- monoclinic BeCd4Se2Te3 (#8), (010) slab, 6.5 Å thick film: HSE06@PBE electron affinity 3.63 eV
- chalcopyrite silver gallium sulfide, (110) slab, 6.1 Å thick film: HSE06@PBE electron affinity 3.87 eV
- SnPt2Se6 (C2/m), sheet, 1 layer: PBE+D3(BJ) electron affinity 4.42 eV
- rhombohedral ordered Sn0.5Ge0.5 (#166), (0001) slab, 14.4 Å thick hydrogen-passivated film: PBEsol (remark: doubtful: the k-points may have missed a band edge, or a crossing of bands) electron affinity 4.56 eV
- Ga2Al2P3Cl3 (C2), (100) surface, 10.2 Å film: PBEsol electron affinity 4.21 eV
- CdI2-type hafnium disulfide, 2D slab, layer count 3: r2SCAN+rVV10 electron affinity 5.22 eV
- rhombohedral B2NP (#160), (11-20) slab, 5.8 Å thick film: vdW-DF2 electron affinity 4.31 eV
- CdSnTe3 (R3m), (11-20) surface, 8.7 Å film: PBE electron affinity 4.04 eV
- thortveitite-type magnesium pyroarsenate, (110) slab, 15.5 Å thick film: r2SCAN electron affinity 4.30 eV
- Li3PS4 (I-42m), (100) surface, 14.0 Å film: PBE electron affinity 3.80 eV
- monoclinic arsenic telluride (#12), 2D slab, layer count 3: PBEsol+D3 electron affinity 4.24 eV
- orthorhombic LiBC5 (#38), (010) slab, 11.5 Å thick film: PBE electron affinity 4.94 eV
- 3C-SiC (F-43m), (110) surface, 6.2 Å film, hydrogen-capped: PBEsol electron affinity 2.82 eV
- InBP2 (R3m), (11-20) surface, 7.3 Å film: PBEsol electron affinity 4.48 eV
- 1T-tin diselenide (#164), 2D slab, layer count 5: HSE06@PBE electron affinity 5.13 eV; vs experiment: SnSe2 (P-3m1): electron affinity 5.18 eV (n-type)
- fluorite-type strontium chloride (#225), (111) slab, 4.0 Å thick film: PBE electron affinity 2.39 eV
- orthorhombic CdSbS2Cl (#62), (001) slab, 19.2 Å thick film: LDA electron affinity 4.70 eV
- trigonal ordered Ga0.5Al0.5N (#156), (11-20) slab, 9.4 Å thick film: LDA electron affinity 3.77 eV
- cubic barium fluoride, (111) slab, 14.4 Å thick film: HSE06@PBE electron affinity 0.93 eV
- SnPtSe2S2, sheet: WC electron affinity 4.65 eV
- zincblende zinc selenide, (110) slab, 4.0 Å thick film: PBEsol electron affinity 3.36 eV; vs experiment: electron affinity 4.12 eV ((110) face, photoemission ionisation energy minus band gap)
- orthorhombic ScIn2N3 (#36), (100) slab, 16.0 Å thick film: HSE06 electron affinity 3.90 eV
- trigonal Cd3Se2Te (#156), (11-20) slab, 6.7 Å thick film: PBE electron affinity 4.11 eV
- monoclinic In2GaAlAs4 (#8), (010) slab, 10.5 Å thick film: LAK electron affinity 3.92 eV
- orthorhombic Ga3PAs2 (#44), (010) slab, 12.0 Å thick film: r2SCAN electron affinity 3.97 eV
- barium hydride chloride, slab model of the (100) surface, approximately 9 Å thick: PBE0@PBE electron affinity 0.61 eV
- Janus SnSSe (#156), 2D slab, 1L: HSE06@PBE (remark: doubtful) electron affinity 4.85 eV
- rock-salt CsCl (Fm-3m), (001) surface, 6.9 Å film: PBEsol electron affinity 1.06 eV
- orthorhombic ordered Sn0.5Ge0.5O2 (#65), (010) slab, 16.4 Å thick film: LDA electron affinity 6.82 eV
- PbFCl-type lanthanum oxychloride, (100) slab, 4.1 Å thick film: PBE+D3(BJ) electron affinity 2.20 eV
- Ga4AsSb3 (Cm), (010) surface, 6.4 Å film: r2SCAN electron affinity 4.63 eV
- hexagonal-diamond Ge (P63/mmc), (11-20) surface, 4.1 Å film, hydrogen-capped: PBE electron affinity 2.74 eV